Simulation summary

PbTaSe2 in P-6m2 | G0W0@r²SCAN | quasiparticle band narrowing at the Fermi energy (G₀W₀ on top of r²SCAN) 1 % | r2SCAN+G0W0 occupied QP bandwidth 6.78 eV | quasiparticle residue ZF at the Fermi surface in G₀W₀ starting from r2SCAN 0.702
SbAsTe3(401) in C2/m | r²SCAN+rVV10 | E_surf 0.22 J/m2
YCo2B2 in I4/mmm | r²SCAN | ΔEf -0.53 eV/atom
K3Nb8O21 in P63/mcm | Boltzmann equation in r²SCAN | relative coherence contribution to the lattice thermal conductivity at 300 K (BTE, r2SCAN) 46.71 % | mean relative phonon linewidth at 300 K (BTE, r2SCAN) 5.85 %
BaNdAlO4 in I4mm, (105) surface | r²SCAN (remark: may be polar) | E_surf 1.57 J/m2
cadmium pyroborate (Cd2B2O5) in P-1, temperature: 300 | HSE06 | HSE06 κph(300 K) along the crystallographic c axis from the Peierls–Boltzmann equation 2.25 W m-1 K-1
CaHo2ZrN4 in Fmm2 | r²SCAN | hydrostatic piezoelectric coefficient dh 10.7 pC/N | minimum principal strain per unit electric field along the polar axis -7.5 pC/N | largest shear piezoelectric strain constant 78.5 pC/N | maximum thickness-shear electromechanical coupling coefficient k² 45.0 %
Cu2InBSe4 in I-4 | r²SCAN | electronic contribution to the dielectric constant from r2SCAN 9.34
Ag2ZnGeTe4 in I-4 | strained cells' levels (r²SCAN, without spin-orbit coupling) | conduction-band deformation potential 4.9 eV
GeSi2S6 in C2/c | r²SCAN+rVV10 | theoretical bandgap energy 2.07 eV
Sc3Rh4Hg(11-20) in R-3m | r²SCAN | work function 4.16 eV
Ge2SiAs3 in P-3m1 | r²SCAN+rVV10 | mean atomic volume 18.6 A^3/atom
Mn3Co4Ge in R-3m | r²SCAN | mass density 8.55 g/cc | decomposition energy (negative if stable) 31 meV/atom | cohesion energy 4.26 eV/atom | DOS(EF) 0.55 per eV per atom
Sc5Co2In4 in Pbam | r²SCAN, for the best-conducting or the mean polarisation (remark: above a zero of ε1 at 1.04 eV that is too damped to count) | first plasmon energy Ep (best-conducting or mean polarisation) 13.22 eV
orthorhombic zinc monoantimonide(010) | r²SCAN | E_surf 0.42 J/m2
Mg2CdSe3 in Cmc21, (310) surface | r²SCAN | E_surf 0.44 J/m2
MgZnSe2 in P-4m2 | r²SCAN+rVV10 | mean atomic volume 24.2 A^3/atom
hollandite-type manganese(IV) oxide | r²SCAN+U | Λ50 (r2SCAN+U phonon BTE, 300 K) 143.0 nm | r2SCAN+U BTE 4ph share of heat-carrying phonon scattering at T = 300 K 2.5 %
C15 GdCo2 | r²SCAN | maximum atomic magnetic moment μ_max 7.41 μ_B | Js 1.27 T | magnitude of the spin polarization at the Fermi level 77 % | FM stabilisation energy against the most favourable competing order -119 meV per magnetic atom; vs expt.: saturation magnetisation = 0.503 T (MgCu2 type, 298 K)
potassium tetrathiophosphate (K3PS4) in Pnma | r²SCAN | modulus of elasticity in shear 11 GPa | modulus of elasticity 27 GPa
Zr3Cu4Si4 in Immm | r²SCAN | ΔEf -0.62 eV/atom
Ta2AlC MAX phase | the Boltzmann equation for a metal (on r²SCAN's electron-phonon coupling, with PBEsol's spin-orbit correction) | conduction-electron mean free path at 300 K calculated with r2SCAN plus any correction for spin-orbit interaction 9.3 nm | ρph(300 K) 15.99 micro-ohm cm | 300 K resistivity of 8-nm-wide square nanowires from r2SCAN, corrected for spin-orbit interaction where applicable 19.3 micro-ohm cm | Drude relaxation time at 300 K (r2SCAN, with any spin-orbit correction) 13.0 fs | resistivity anisotropy ρ_max/ρ_min (r2SCAN, with any spin-orbit correction) 6.85 | minimum over directions of the phonon-limited resistivity ρ at 300 K (r2SCAN, with SOC correction if any) 11.44 micro-ohm cm; vs expt.: resistivity = 23 μΩ cm (273 K)
wolframite-type manganese(II) molybdate | r²SCAN+U, at 300 K with vibrations | V(300 K) from r2SCAN+U including phonons 11.57 A^3/atom; vs expt.: MnMoO4 (C2/m): volume = 14.23 Å³/atom (diffraction)
SiSeS in P2_1/c | DD-r²SCANH with spin-orbit coupling | Eg^dir − Eg (DD-r2SCANH) 0.08 eV